First-principles data

Within r²SCAN, uranium dibismuthide in P4/nmm (remark: not the ground state) is found to have a mean atomic volume of 31 Å³/atom. In the lab, it shows a volume of 29.33 Å³/atom (diffraction). Within rev-vdW-DF2, Zr2PtS6 in P-3m1 is found to have a mean atomic volume of 21 Å³/atom.